According to hybrid DFT (HSE06), chalcopyrite CuGaSe2 [I-42d] has a calculated energy band gap of 1.36 eV. In experiments on it, the band gap is 1.7 eV (chalcopyrite, direct).
At the DFT (r2SCAN) level, Na2Cu3MgO6 [P-1] shows a calculated minimum direct energy gap of 0.46 eV.
According to r2SCAN+rVV10, Rb2CuGaI6 [P1] has a magnetic moment per atom of 0.00 μ_B/atom.
According to DFT (r2SCAN), Lu3FeO6 [Amm2] has a mean atomic volume of 12.2 Å³ per atom.
At the r2SCAN+U level, K5Lu6VO13 [P-6m2] (remark: the magnetic order is undecided) shows a maximum on-site magnetic moment of 1.53 Bohr magnetons, a J_s of 0.06 T and an E(lowest non-FM order) − E(FM) of 0.0 meV per magnetic atom.
According to constrained RPA (on PBEsol's bands without spin), CrCl2F [Immm] has a U_cRPA (frontier d bands) of 3.6 eV, a constrained-RPA Hund's rule coupling in the frontier d manifold of 0.46 eV, a correlation strength U/W of the frontier d bands from constrained RPA of 2.83 and an ion-to-ion electron-transfer cost over the orbitals' spread due to hopping of 4.10.
According to DFT (PBE), Ba2OsH6 [Fm-3m] has a magnetic moment per atom of 0.00 μ_B/atom.
At the DFT (r2SCAN) level, RhPdZn2 [Fm-3m] shows a B_0 of 181 GPa.
At the PBE+U level, NiFeVO5 [C2/c] shows a maximum on-site magnetic moment of 3.87 Bohr magnetons, a J_s of 0.00 T and an E(lowest non-FM order) − E(FM) of -84 meV per magnetic atom.
At the hybrid DFT (HSE06) level, BaCO2F2 [C2/m] shows a calculated energy band gap of 7.24 eV.
At the r2SCAN+rVV10 level, NiMn2TiO6 [R3] shows a calculated density of 5.29 g/cc, an energy relative to competing phases of 72 meV atom⁻¹ and an E_coh per atom of 5.65 eV per atom.
According to r2SCAN+rVV10, MnNi2N [Pbcm] has a calculated density of 7.75 g/cc, an energy relative to competing phases of 78 meV atom⁻¹, an E_coh per atom of 4.77 eV per atom and a N(E_F) of 0.50 per eV per atom.
According to r2SCAN+U, pyroxene CaNiGe2O6 has a magnetic moment per atom of 0.00 μ_B/atom.
At the r2SCAN+rVV10 level, cubic perovskite KMnF3 shows a calculated density of 3.47 g/cc, an energy relative to competing phases of -23 meV atom⁻¹ and an E_coh per atom of 4.44 eV per atom. Experimentally, KMnF3 (Pm-3m) has a density of 3.38 g/cm³ (perovskite, X-ray density).
According to DFT (r2SCAN), Al2CrSe4 [P42/mnm] has a maximum on-site magnetic moment of 3.58 Bohr magnetons, a J_s of 0.26 T and an E(lowest non-FM order) − E(FM) of 3 meV per magnetic atom.
According to DFT (r2SCAN), Fe2CrSe4 [P-1] has a formation energy per atom of -0.48 eV per atom.
At the DFT (r2SCAN) level, Gd2Y3P4 [C2/m] shows an energy relative to competing phases of 11 meV atom⁻¹, an E_coh per atom of 5.41 eV per atom and a N(E_F) of 0.25 per eV per atom.
At the PBEsol+DMFT at 600 K with no U on the anions level, Ca2MgMn2As2O2 [I4/mmm] (double counting: following, kelvin: 600) shows a spectral weight on magnetic ions normalised to the total at the poorer edge of the DMFT energy gap, assigned 0 if there is no gap or a broad band sets it of 28 %.
At the DFT (r2SCAN) level, CsKP4O11 [C2] shows a mean atomic volume of 19.7 Å³ per atom.
According to DFT (PBE), CsTlI2 [P4/mmm] has a calculated density of 5.49 g/cc, an energy relative to competing phases of 57 meV atom⁻¹ and an E_coh per atom of 2.41 eV per atom.
At the DFT (r2SCAN) level, ThCr2Si2-type HoIr2Si2 shows a calculated density of 12.38 g/cc, an energy relative to competing phases of -108 meV atom⁻¹ and a N(E_F) of 0.35 per eV per atom.
According to DFT (r2SCAN), Sr2RhSi3 [P6/mmm] has a magnetic moment per atom of 0.00 μ_B/atom.
According to r2SCAN+rVV10, MoOCl3 [P21/c] has a calculated energy band gap of 1.53 eV.
According to DFT (r2SCAN), EuCuSF [P4/nmm] has a mean atomic volume of 16.3 Å³ per atom. Measurements on it find a volume of 16.85 Å³/atom (diffraction).